Compound & Symmetry & Case & Functional & Result & experiment \\
\hline
Sc2PtSi & Amm2 & - & DFT (r2SCAN) & enthalpy of formation -1.1 eV per atom & - \\
CrCo$_3$Li$_4$O$_8$ & P$\bar{3}$m1 & - & r2SCAN+U & total magnetic moment per atom 0.0 μ_B/atom & - \\
Ca2TeSe & R-3m & - & DFT (r2SCAN) & total magnetic moment per atom 0.0 μ_B/atom & - \\
SnInZnN$_3$ & C222 & - & hybrid DFT (HSE06) & calculated electronic band gap 0.9 eV & - \\
KTiTaO5 & P21/m & - & DFT (r2SCAN) & G 27 GPa; elastic modulus (E) 73 GPa & - \\
zinc tungsten oxide (ZnWO$_4$) & F$\bar{4}$3m & - & DFT (PBE) & volume per atom 26 Å³/atom & ZnWO4 (P2/c): volume = 11.03 Å³/atom (diffraction) \\
Na2Fe2OSe2 & I4/mmm & - & DFT (r2SCAN) & largest local moment 3.22 μ_B; spontaneous magnetization 0.00 T; energy by which FM order is favored over the best competing order -33 meV per magnetic atom & ordered moment = 3 μB (powder, for Fe, 57Fe Mössbauer hyperfine field extrapolated to 0 K) \\
CaO$_2$H$_2$-II & - & - & DFT (PBE) & total magnetic moment per atom 0.0 μ_B/atom & - \\
Ni$_7$Li$_2$ & P$\bar{3}$1m & double counting: fixed, kelvin: 600 & PBEsol+DMFT at 600 K with a fixed double counting, paramagnetic & paramagnetic DMFT band gap 0.0 eV; ratio of the DMFT effective mass to the band mass 2.0; electronic specific heat coefficient γ per formula unit from dynamical mean-field theory 78.1 mJ/(mol K²); largest long-lived local moment of the paramagnet along a single axis from dynamical mean-field theory 0.3 μ_B; largest DMFT instantaneous local moment m$_{inst}$ along the spin quantisation axis 1.02 μ_B & - \\
potassium aluminum hexahydride (K$_3$AlH$_6$) & P2$_1$/c & - & DFT (PBE) & ρ$_{calc}$ 1.60 g/cc; energy above the convex hull of competing phases -12 meV/atom; atomization energy per atom 2.18 eV per atom & - \\
Th3Ru4Os2P6 & I4/mmm & - & DFT (r2SCAN) & total magnetic moment per atom 0.0 μ_B/atom & - \\
IrRh$_2$Si$_2$ & P$\bar{3}$m1 & no spin & DFT (PBE) & ρ$_{calc}$ 10.60 g/cc; atomization energy per atom 6.32 eV per atom; DOS at E$_F$ 0.25 per eV per atom & - \\
Ti$_3$Mn$_4$Li$_9$O$_{16}$ & R3 & - & DFT (r2SCAN) & ρ$_{calc}$ 3.99 g/cc; energy above the convex hull of competing phases 34 meV/atom; atomization energy per atom 5.23 eV per atom & - \\
NaMoTe2 & R-3m & - & DFT (r2SCAN) & volume per atom 27 Å³/atom & - \\
BeCoSiO4 & I-4 & double counting: following, kelvin: 600 & PBEsol+DMFT at 600 K & average long-lived magnetic moment of the Co atoms from DMFT 2.9 μ_B & - \\
HgMgCs$_2$F$_6$ & Fm$\bar{3}$m & - & an optimally tuned hybrid (PBE-based, with a spin-orbit correction) & calculated energy difference ΔE$_g$ between the smallest direct and fundamental band gaps using the optimally tuned (OT) hybrid 0.00 eV & - \\
AlY$_3$ & Pm$\bar{3}$m & - & DFT (PBE) & enthalpy of formation -0.2 eV per atom & - \\
CrCuCsF$_6$ & Imma & - & r2SCAN+U & volume per atom 15 Å³/atom & - \\
MnSr$_2$As$_2$ & Ibam & - & DFT (r2SCAN) & calculated electronic band gap 1.4 eV & - \\
Li$_3$B$_2$O$_4$F & P$\bar{1}$ & - & DFT (r2SCAN) & enthalpy of formation -2.7 eV per atom & - \\
Cu$_4$NaS$_4$ & P$\bar{3}$m1 & - & DFT (r2SCAN) & ρ$_{calc}$ 4.39 g/cc; energy above the convex hull of competing phases 53 meV/atom; atomization energy per atom 3.59 eV per atom; DOS at E$_F$ 0.24 per eV per atom & - \\
Co$_4$CaO$_5$ & Pnnm & - & r2SCAN+U & total magnetic moment per atom 0.0 μ_B/atom & - \\
potassium tetrafluoroiodate(III) (KIF$_4$) & P2/c & - & PBE0 & calculated lowest direct bandgap 5.50 eV; ρ$_{calc}$ 3.21 g/cc; energy above the convex hull of competing phases -18 meV/atom & - \\
ZnRu$_2$Zr & Fm$\bar{3}$m & - & DFT (r2SCAN) & ρ$_{calc}$ 9.75 g/cc; energy above the convex hull of competing phases 102 meV/atom; atomization energy per atom 5.25 eV per atom; DOS at E$_F$ 1.27 per eV per atom & - \\
ScMn$_2$SbO$_6$ & P2$_1$/c & transition: Néel & r2SCAN+rVV10 fit to orders & θ$_{CW}$ (fit to energies of magnetic configurations) -130 K; spin-wave bandwidth (total-energy mapping method) 9 meV; magnon velocity from energy mapping 3.2 km s⁻¹ & - \\
Zr$_5$S$_9$Cl$_2$ & C2/m & - & DFT (r2SCAN) & total magnetic moment per atom 0.0 μ_B/atom & - \\
LiH$_3$F$_9$P & R3 & - & hybrid DFT (HSE06) & calculated electronic band gap 10.0 eV & - \\
KNaSO4 & Cc & - & DFT (r2SCAN) & calculated electronic band gap 6.0 eV & - \\
lithium aluminum ditelluride (LiAlTe$_2$) & P3m1 & - & r2SCAN+D3 & total magnetic moment per atom 0.0 μ_B/atom & - \\
GaCuNi$_3$Mn & C2 & - & DFT (r2SCAN) & enthalpy of formation -0.2 eV per atom & - \\
SnNiLu & Pnma & - & DFT (r2SCAN) & total magnetic moment per atom 0.0 μ_B/atom & - \\
B$_3$Se$_4$S & P2$_1$/c & - & r2SCAN+rVV10 & ρ$_{calc}$ 3.36 g/cc; energy above the convex hull of competing phases 42 meV/atom; atomization energy per atom 4.31 eV per atom & - \\